We ran r2SCAN+D3 on AlTa4C3 MAX phase and found that its bulk modulus B0 is 255 GPa. In experiments on it, the bulk modulus is 261 GPa (powder, anvil cell compression). We ran BEEF-vdW on GaFeCo2 in Fm-3m and found that its formation energy is -0.21 eV per atom. In experiments on it, the formation enthalpy is -103 kJ/mol (give or take 0.027, at 298 K, by direct synthesis calorimetry). We ran LAK on rhombohedral bismuth triiodide in R-3 (structure from r2SCAN with the rVV10 vdW correction) and found that its computed energy band gap is 2.86 eV. As measured, BiI3 (R-3) has an optical gap of 1.73 eV (298 K, optical absorption). We ran vdW-DF3-opt2 on rock-salt europium telluride and found that its zone-centre transverse optical phonon frequency is 120 1/cm. As measured, it has a zone-centre TO phonon of 111.7 cm⁻¹ (2 K, IR measurements). When MnCu6La4S10 in P-1 is calculated with rVV10, the net magnetization is 0.24 μB per atom. When C15 Rh2Gd is calculated with B3LYP, the spin moment of gadolinium is 7.08 μB. We ran HSEsol on Cu3Ba4Ge20 in Pm-3n and found that its V/N is 22.1 Å³ per atom. Experimentally, it has a volume of 22.53 Å³/atom (diffraction). We ran HSE06+D3 on corundum-type Nb2Mg4O9 and found that its computed energy band gap is 5.41 eV. We ran GGA-PBE on TbMnO3 in Pnma and found that its V/N is 11.6 Å³ per atom. Experimentally, it has a volume of 11.49 Å³/atom (diffraction). When bismuth tellurochloride in P6_3mc (structure from r2SCAN with the rVV10 vdW correction) is calculated with evGW0, the computed lowest direct bandgap is 2.21 eV. When it is measured, the band gap is 0.7 eV (polar hexagonal layered, optical spectroscopy). We ran CAM-B3LYP on AgPd(IO3)3 in P-1 (on the r2SCAN structure) and found that its computed energy band gap is 6.56 eV. We ran AM05 on spinel CdYb2S4 and found that its a-axis length is 11.045 Å. In the lab, it shows a = 11.068 Å (spinel). We ran GGA-PBE on rhombohedral antimony in R-3m and found that its a-axis length is 4.375 Å and its cell length c is 11.536 Å. As measured, Sb (R-3m) has a = 4.307, c = 11.273 Å (A7, 299 K). When cesium silver antimony chloride double perovskite in Fm-3m is calculated with optB86b-vdW, the formation energy is -1.50 eV per atom. We ran HSE06+D3 on erbium disilicide in P6/mmm and found that its formation energy is -0.61 eV per atom. When RbTi2P3O12 in R-3c is calculated with r2SCAN+D4, the elastic stiffness coefficient c33 is 243 GPa, the elastic stiffness coefficient c44 is 87.0 GPa and the elastic stiffness coefficient c66 is 52.6 GPa. We ran HSE on Heusler FeCo2Ge and found that its a-axis length is 5.718 Å. In the lab, it shows a = 5.738 Å (Heusler). We ran OFR2 on palladium and found that its bulk modulus B0 is 195 GPa. Experimentally, Pd (Fm-3m) has a bulk modulus of 193 GPa (fcc, 298 K, from elastic constants). We ran RPBE on calcite-type gallium borate in R-3c and found that its a-axis length is 4.660 Å and its cell length c is 14.630 Å. Measurements on GaBO3 (R-3c) find a = 4.571, c = 14.192 Å (single crystal, 293 K, single-crystal X-ray diffraction). When CuAl2-type dimanganese boride is calculated with PBE+D3, the formation energy is -0.48 eV per atom. In experiments on it, the formation enthalpy is -0.316 eV/atom (tetragonal, 298 K). We ran HSEsol on antifluorite Mg2Ge in Fm-3m and found that its isotropic shear modulus is 49.1 GPa, its effective isotropic Young modulus Y is 114 GPa, its polycrystalline Poisson's ratio ν is 0.163, its elastic stiffness coefficient c11 is 124 GPa, its elastic stiffness coefficient c12 is 22.9 GPa and its elastic stiffness coefficient c13 is 22.9 GPa. In experiments on it, the shear modulus is 46.8 GPa (Voigt average from measured stiffnesses), the C11 is 117.9 GPa (sound velocities) and the C12 is 23 GPa. When Cr5B3 in I4/mcm is calculated with GGA-PBEsol, the net magnetization is 0.00 μB per atom. When chromia in R-3c is calculated with BLYP, the formation energy is -2.12 eV per atom. As measured, Cr2O3 (R-3c) has a formation enthalpy of -2.3624 eV/atom (298 K). When CuMg2 in Fddd is calculated with PBE0, the formation energy is -0.11 eV per atom. Experiment gives it a formation enthalpy of -6.95 kcal/mol, or -0.1 eV/atom (298 K).